Simulation summary

crystal & symmetry & case & functional & remark & result & measured \\
\hline
triclinic Cs₂CdGeS₃O & P1 & - & GGA-PBEsol & doubtful & hole effective mass (harmonic mean over directions) 1.892 m0 & - \\
tetragonal LaGa₆Al & P4/mmm & Tl dopant on an Al site, 1 in 4 & r²SCAN & - & D(E) averaged from about 0.4 eV below to about 0.4 eV above EF 0.324 states/eV per atom & - \\
perovskite ZnGeO₃ & Pnma & Co dopant on a Ge site, 1 in 8 & HSE & doubtful: the run may have ended in a false, metastable or unconverged electronic or spin state & substitution energy E_sub 2.8 eV & - \\
Ti3VO8 & Immm & - & GAM & - & magnetization M 0.1 Bohr magnetons per atom & - \\
cubic MnRhSb & F4̄3m & - & r²SCAN & - & length of lattice vector a 6.101 Å; theoretical density 8.177 g/cc; mean NN distance 2.642 Å; minimum distance between any two atoms 2.642 Å & a = 6.145 Å (diffraction) \\
cubic WMn₂Ga(110) surface & Fm3̄m & 4.1 Å film & GGA-PBEsol & - & computed Eg 0.0 eV & - \\
hexagonal ZrIrSn & P6̄2c & Pt dopant on an Ir site (10-fold site), 1 in 12 & r2SCAN+rVV10 & - & substitution energy E_sub -0.5 eV & - \\
rhombohedral InCoF₆ & R3̄ & Zn dopant on an In site, 1 in 4 & r²SCAN & doubtful: the run may have ended in a false, metastable or unconverged electronic or spin state & D(E) averaged from about 0.4 eV below to about 0.4 eV above EF 0.239 states/eV per atom; spin polarization near the Fermi level -81.79 % & - \\
ScTeSe & Cmcm & P substituting for Te, 12.5% P & r²SCAN & - & length of lattice vector a 4.033 Å; cell parameter along the b axis 14.63 Å; cell length c 5.390 Å; average distance from the dopant site to its 4 nearest neighbors 2.663 Å; relative change in mean atomic volume -2.182 % & - \\
cubic HfV₂O₇ & Pa3̄ & In dopant on a Hf site, 1 in 4 & r²SCAN & - & net spin magnetization integrated over the cell 1 Bohr magnetons; highest spin magnetic moment among all atomic sites 0.069 Bohr magnetons & - \\
hexagonal Zr₃IrNi₂Zn₃ & P6̄2m & - & SevenNet-l3i5 (machine-learned potential) & - & average volume per atom 16 Å³/atom & - \\
orthorhombic HfSbTe(100) surface & Immm & 3.8 Å film & HSE & - & electron affinity (EA) 3.9 eV & - \\